Calculated properties

Within r2SCAN, from the elastic constants, BaCd2Sb2 (Pnma) is found to have a v_L (polycrystal) of 3.13 km/s, a polycrystalline shear wave velocity v_s of 1.68 km/s and an elastic Debye temperature of 175 K.
Within r2SCAN, from the elastic constants, Ir2 Lu1 Sb2 V1 (I4̄2d) is found to have a v_L (polycrystal) of 4.56 km/s, a polycrystalline shear wave velocity v_s of 2.39 km/s and an elastic Debye temperature of 293 K.
silver metatitanate (P1̄) was studied in r2SCAN+U, from the elastic constants, where its v_L (polycrystal) equals 4.33 km/s, its polycrystalline shear wave velocity v_s equals 1.60 km/s and its elastic Debye temperature equals 217 K.
rhombohedral lanthanum aluminium oxide (R3̄c) was studied in r2SCAN, from the elastic constants, where its v_L (polycrystal) equals 7.31 km/s, its polycrystalline shear wave velocity v_s equals 4.12 km/s and its elastic Debye temperature equals 604 K.
Ni17O24 (P2/m) was studied in r2SCAN+U, from the elastic constants, where its v_L (polycrystal) equals 6.40 km/s, its polycrystalline shear wave velocity v_s equals 3.72 km/s and its elastic Debye temperature equals 560 K.
Within r2SCAN+rVV10, from the elastic constants, As2 Ga1 Ge2 Li1 Si5 (P31m) is found to have a v_L (polycrystal) of 5.49 km/s, a polycrystalline shear wave velocity v_s of 2.97 km/s and an elastic Debye temperature of 338 K.
Be2Ge3O8 (Pmn21) was studied in r2SCAN, from the elastic constants, where its v_L (polycrystal) equals 8.68 km/s, its polycrystalline shear wave velocity v_s equals 5.02 km/s and its elastic Debye temperature equals 792 K.
Within r2SCAN+U, from the elastic constants, vanadium(III) oxyfluoride (I4/m) is found to have a v_L (polycrystal) of 6.31 km/s, a polycrystalline shear wave velocity v_s of 2.99 km/s and an elastic Debye temperature of 403 K.
half-Heusler ZrPdPb (F-43m) was studied in r2SCAN, from the elastic constants, where its v_L (polycrystal) equals 4.33 km/s, its polycrystalline shear wave velocity v_s equals 2.28 km/s and its elastic Debye temperature equals 270 K.
Within r2SCAN, from the elastic constants, B1 Be1 Ga1 O4 (R3) is found to have a v_L (polycrystal) of 9.00 km/s, a polycrystalline shear wave velocity v_s of 4.83 km/s and an elastic Debye temperature of 771 K.
zircon-type ZrSiO₄ was studied in r2SCAN, from the elastic constants, where its v_L (polycrystal) equals 8.91 km/s, its polycrystalline shear wave velocity v_s equals 4.79 km/s and its elastic Debye temperature equals 708 K. In the lab, it shows a longitudinal speed of sound of 8.935 km/s (zircon, single crystal, 298 K, Hill average from single-crystal elastic constants, ultrasonic pulse), a transverse speed of sound of 4.828 km/s (zircon, single crystal, 298 K, Hill average from single-crystal elastic constants, ultrasonic pulse) and a Debye temperature of 718 K (single crystal, from elastic constants, mean sound speed from measured single-crystal elastic constants).
cubic cadmium monosulfide (F4̄3m) was studied in r2SCAN, from the elastic constants, where its v_L (polycrystal) equals 4.20 km/s, its polycrystalline shear wave velocity v_s equals 1.90 km/s and its elastic Debye temperature equals 214 K. Measurements on CdS (P63mc) find a longitudinal speed of sound of 4.5 km/s (single crystal, 300 K, piezoelectrically active mode), a transverse speed of sound of 1.79 km/s and a Debye temperature of 215 K (from elastic constants, low-temperature limit, T = 0).
Al1 N1 O1 Zn1 (R3m) was studied in r2SCAN, from the elastic constants, where its v_L (polycrystal) equals 7.96 km/s, its polycrystalline shear wave velocity v_s equals 4.28 km/s and its elastic Debye temperature equals 630 K.
PbBiMnO4 (P21/c) was studied in r2SCAN+U, from the elastic constants, where its v_L (polycrystal) equals 3.04 km/s, its polycrystalline shear wave velocity v_s equals 1.60 km/s and its elastic Debye temperature equals 204 K.
Cs2 Ge1 Pb1 (P4̄2c) was studied in r2SCAN, from the elastic constants, where its v_L (polycrystal) equals 1.87 km/s, its polycrystalline shear wave velocity v_s equals 0.98 km/s and its elastic Debye temperature equals 90 K.